Computed values

Ho$_4$BS$_3$ (Cmmm, No. 65) was studied in DFT-r2SCAN, where its mean atomic volume equals 20.4 Å³ per atom.

MnAl$_2$Si (P6$_3$/mmc, No. 194) was studied in DFT-r2SCAN, where its mean atomic volume equals 13.6 Å³ per atom.

NdRuCl (P-3m1) was studied in vdW-DF-cx, where its mean atomic volume equals 25.7 Å³ per atom.

SrAu$_2$SnS$_4$ (I222, No. 23) was studied in r2SCAN+rVV10, where its mean atomic volume equals 24.9 Å³ per atom.

ZrS$_3$ (P2$_1$/m, No. 11) was studied in rev-vdW-DF2, where its mean atomic volume equals 20.8 Å³ per atom.

Within DFT-r2SCAN, La$_4$In (I4/m, No. 87) is found to have a mean atomic volume of 33.3 Å³ per atom.

Within DFT-r2SCAN, NdFeAl$_4$ (Pmma, No. 51) is found to have a mean atomic volume of 17.9 Å³ per atom.

Within r2SCAN+rVV10, K2MoS4 (Pnma) is found to have a mean atomic volume of 27.3 Å³ per atom. In experiments on it, the volume is 27.52 Å³/atom (153 K, diffraction).

Within r2SCAN+U, Mg$_5$VO$_6$ (C2/m, No. 12) is found to have a mean atomic volume of 9.5 Å³ per atom.

Fe$_2$Ni$_3$ (P4/mmm, No. 123) was studied in DFT-r2SCAN, where its mean atomic volume equals 11.0 Å³ per atom.

Within DFT-r2SCAN, MgZn$_2$Te$_3$ (Cc, No. 9) is found to have a mean atomic volume of 30.3 Å³ per atom.

Within DFT-r2SCAN, Ra2CoNi4Si4 (C2/m) is found to have a mean atomic volume of 18.9 Å³ per atom.